When CoWP (Pnma) (+3% uniaxial strain along [010]) is calculated with PET-OMat-S (machine-learned potential), the volume is 12.4 Å³ per atom.

We ran DFT (LDA) on In6AlAs4Sb3 (Imm2) (-1% biaxial strain in the (001) plane) and found that its volume is 29.1 Å³ per atom.

When Pb2SnTiO6 (P4/mmm) is calculated with DFT-PBEsol, the volume is 12.8 Å³ per atom.

When B19 MoIr (-1% uniaxial strain along [010]) is calculated with DFT-r2SCAN, the volume is 14.7 Å³ per atom. As measured, unstrained MoIr (Pmma) has a volume of 14.64 Å³/atom (diffraction).

When vacancy-ordered double perovskite K2TiCl6 (Fm-3m) is calculated with DFT-PBEsol, the volume is 25.5 Å³ per atom. When it is measured, the volume is 26.08 Å³/atom (diffraction).

When B1 SrO (at 8 GPa) is calculated with PET-MAD-S 1.6 (machine-learned potential), the volume is 15.9 Å³ per atom. When SrO (Fm-3m) at ambient pressure is measured, the volume is 17.19 Å³/atom (298 K, diffraction).

When Si3GeO8 (Pmm2) is calculated with rigid-ion Morse (force field), the volume is 8.6 Å³ per atom.

We ran DFT-PBEsol on KAsF6 (R-3) and found that its volume is 14.3 Å³ per atom. When it is measured, the volume is 14.17 Å³/atom (291 K, diffraction).

When SrFeO2 (P4/mmm) is calculated with r²SCAN+rVV10, the volume is 13.5 Å³ per atom. Experiment gives it a volume of 13.84 Å³/atom (diffraction).

When HfZrTi2W8 (P3m1) (-1.2% biaxial strain in the (0001) plane) is calculated with PET-MAD-S 1.6 (machine-learned potential), the volume is 17.5 Å³ per atom.

When Sr2Pd4As2SbP (P4mm) is calculated with DFT-PBEsol, the volume is 20.2 Å³ per atom.

When Mn2PtNi5 (Pmmm) (+2% uniaxial strain along [100]) is calculated with PET-OMat-S (machine-learned potential), the volume is 12.0 Å³ per atom.

We ran EAM (force field) on TiTaAl6 (P4/mmm) (-1% biaxial strain in the (001) plane) and found that its volume is 16.8 Å³ per atom.

We ran rev-vdW-DF2 on TiNbN2 (P4/mmm) (-0.5% uniaxial strain along [001]) and found that its volume is 10.2 Å³ per atom.

We ran DFT-PBEsol on In2Ga2AlAs5 (R3m) (+0.5% uniaxial strain along [11-20]) and found that its volume is 25.0 Å³ per atom.

We ran DFT-PBEsol on B4NPAs2 (P-42m) and found that its volume is 10.9 Å³ per atom.

When LiAg2 (Fd-3m) (+2% biaxial strain in the (001) plane) is calculated with MACE-MPA-0 (machine-learned potential), the volume is 20.6 Å³ per atom.

When PdPtP (P-62m) is calculated with PET-OMat-S (machine-learned potential), the volume is 15.0 Å³ per atom.

When CsAgF3 (I4/mcm) (-2.4% biaxial strain in the (100) plane) is calculated with PET-OMat-S (machine-learned potential), the volume is 18.6 Å³ per atom. Measurements on unstrained CsAgF3 (I4/mcm) find a volume of 17.94 Å³/atom (diffraction).

We ran DFT-PBEsol on Ba3WO6 (R-3) (-0.8% biaxial strain in the (0001) plane) and found that its volume is 18.0 Å³ per atom.

We ran DFT-PBE on HoCo9Hg2 (P4/mbm) and found that its volume is 13.8 Å³ per atom.

We ran r²SCAN+rVV10 on WReS6 (P4/m) and found that its volume is 20.4 Å³ per atom.

We ran rev-vdW-DF2 on Al2Ga3N3As2 (R3m) and found that its volume is 15.8 Å³ per atom.

When InGe (I-4m2) is calculated with DFT-r2SCAN, the volume is 22.6 Å³ per atom.

When MnCoSn2 (Fm-3m) (-1.6% biaxial strain in the (111) plane) is calculated with DFT-PBEsol (remark: not the ground state), the volume is 16.1 Å³ per atom.

When SnGe (P63mc) is calculated with GFN1-xTB (tight binding), the volume is 28.3 Å³ per atom.

We ran AM05 on Hg4SSe3 (P3m1) and found that its volume is 27.8 Å³ per atom.

When MoIrGe2 (P21) (-2.4% biaxial strain in the (001) plane) is calculated with DFT-r2SCAN, the volume is 15.1 Å³ per atom.

When B1 ZrN (+3% uniaxial strain along [111]) is calculated with DFT-PBE, the volume is 12.3 Å³ per atom. As measured, unstrained ZrN (Fm-3m) has a volume of 11.99 Å³/atom (diffraction).

We ran DFT-PBEsol on HfZrNbN3 (I4mm) (-0.8% biaxial strain in the (001) plane) and found that its volume is 11.1 Å³ per atom.

When WMoS2Se2 (P-6m2) (-2% uniaxial strain along [1-100]) is calculated with PET-OMat-S+D3(BJ) (machine-learned potential), the volume is 18.4 Å³ per atom.

When NaCl-type InAs is calculated with GFN1-xTB (tight binding), the volume is 19.5 Å³ per atom. When InAs (F-43m) is measured, the volume is 27.79 Å³/atom (diffraction).